Computed values

We ran SCAN on Cd2SeTe (P3m1) and found that its V/N is 31.5 Å^3/atom.

When beta-NiZn (Pm-3m) is calculated with DFT-LDA, the V/N is 11.1 Å^3/atom. As measured, NiZn (Pm-3m) has a volume of 12.30 Å³/atom (diffraction).

When double perovskite La2CrFeO6 (R-3) (+1.5% strain applied along the [1-100] axis) is calculated with DFT (PBEsol), the V/N is 11.7 Å^3/atom.

When Ag2CuSn (P21/m) (biaxial ε∥ = +1.2%, (001) plane) is calculated with PET-OMat-S (machine-learned potential), the V/N is 17.9 Å^3/atom.